With r²SCAN, we obtain for Cs2Ba4Sc22Ge6N17 (I4/mmm, No. 139) a formation energy of -1.61 eV per atom. With G0W0 from r²SCAN (with r²SCAN's spin-orbit coupling added), we obtain for SrPbMo2O8 (I-4) a computed min. direct gap (G0W0, incl. SOC) of 5.15 eV and a computed E_g,dir − E_g (G0W0+SOC) of 0.43 eV. With HSE06, we obtain for Mg3Al4O9 (P-1) (remark: without LO-TO splitting) a highest phonon wavenumber at q = 0 (without LO–TO splitting) of 816 cm^-1. With r²SCAN+D4, we obtain for ZrTe3 (C2/m, No. 12) a density of 6.68 g/cc, a decomposition energy (negative if stable) of 76 meV/atom and an electronic density of states at the Fermi level N(E_F) of 0.50 per eV per atom. In the lab, ZrTe3 (P21/m) shows a density of 6970 kg/m³. Calculations on Zr4Nb4Si8Sb4Se3S (P4mm, No. 99) with r²SCAN yield a formation energy of -0.84 eV per atom. Calculations on Ac5Sb4F3 (P-1, No. 2) with r²SCAN+rVV10 yield a K_0 of 57 GPa. Calculations on CdPd7BrF15 (R3, No. 146) with r²SCAN0 yield a formation energy of -1.67 eV per atom. Calculations on Y3Ge4 (Cmcm, No. 63) with r²SCAN yield a K_0 of 80 GPa. Calculations on ordered Zr0.25Ti0.75Ru (Im-3m, No. 229) with r²SCAN yield a formation energy of -0.77 eV per atom. With learned potential, on a structure that it relaxed and DFT didn't, we obtain for a Pd3Au6Sn(010) slab (Cmmm, No. 65) a ML-potential ΔE_ads(OH) on the ML-relaxed, not DFT-relaxed, structure of 1.20 eV. With RPBE, we obtain for a Ni2Ga2Ge(01-11) slab (P-3m1, No. 164) a RPBE-calculated carbon adsorption energy ΔE_C* of 3.83 eV, a CH3 adsorption energy (RPBE) of 0.52 eV and a RPBE adsorption energy of C relative to that of CH3 of 3.31 eV. Calculations on hydrogen in an interstitial position (H_i) in SbSe2 (C2/m, No. 12) with r²SCAN+rVV10, against HSE06's band edges yield a defect formation energy of interstitial hydrogen in the +1 charge state for E_F at the top of the valence band of 1.00 eV. Calculations on K2TiCl4 (Pbam, No. 55) with r²SCAN+U yield a net magnetic moment μ of 0.00 μB/atom. With r²SCAN+rVV10, we obtain for a Li3Ir3In2(112) slab (P-4m2, No. 115) a work function Φ of 4.32 eV. Calculations on Sc3B5Sb (Cmcm) with r²SCAN yield a cell volume per atom of 12.7 Å3/atom. Calculations on a neutral Cd vacancy in CdZn2I5 (C2/m) (Cd-rich) with r²SCAN+rVV10 yield a ΔE_f of 0.96 eV. Calculations on In4Se3 (Pnnm, No. 58) with DD-r²SCANH with spin-orbit coupling yield a DD-r2SCANH minimum direct gap minus fundamental gap of 0.02 eV. Calculations on CoNiBeAl (F-43m, No. 216) with r²SCAN yield a K_0 of 174 GPa. With r²SCAN, we obtain for Zr18SnC17 (P-31m, No. 162) a net magnetic moment μ of 0.00 μB/atom. With r²SCAN, we obtain for a neutral oxygen vacancy defect (Vac_O) in Sr2Ru2O7 (Fd-3m, No. 227) a net magnetic moment of the vacancy supercell relative to the pristine supercell of -1.44 Bohr magnetons. With r²SCAN, we obtain for La3ThNb8Al16 (I4/mmm) an average formation energy E_f for a vacancy set of 1.91 eV. Calculations on Cr2TiO5 (C2/c, No. 15) with r²SCAN+U yield a formation energy of -2.67 eV per atom. Calculations on a Sc7Zr2N6(2-1-11) slab (P-31m, No. 162) with r²SCAN+rVV10 yield a surface energy γ of 1.92 J/m². Calculations on Ag2W2O7 (Fd-3m, No. 227) with r²SCAN yield a cell volume per atom of 12.5 Å3/atom. In the lab, Ag2W2O7 (P-1) shows a volume of 13.88 Å³/atom (diffraction). With HSE06, we obtain for Ba2H2Te (I4/mmm, No. 139) a computed energy band gap of 2.46 eV. Calculations on Cs2K2Ge4Ta2O15 (C2, No. 5) with r²SCAN yield a net magnetic moment μ of 0.00 μB/atom. Calculations on CuPt-ordered GaSb0.5As0.5 with r²SCAN+rVV10 yield a net magnetic moment μ of 0.00 μB/atom. With HSE06, we obtain for ordered MgTe0.75Se0.25 (I-42m, No. 121) a computed energy band gap of 3.14 eV. With r²SCAN, we obtain for Na5TlO4 (Pbca, No. 61) a depth of the hole polaron level of 1.39 eV and a hole self-trapping energy of 0.55 eV. Calculations on Pd19Tl5 (Pmm2) with RPBE (remark: +0.70 eV on another face) yield an OH adsorption energy (RPBE) of 0.48 eV. Calculations on cubic double perovskite Ba2YBiO6 with r²SCAN yield a formation energy of -2.67 eV per atom. Calculations on MgV2O6 (P-1, No. 2) with r²SCAN+U yield a net magnetic moment μ of 0.00 μB/atom.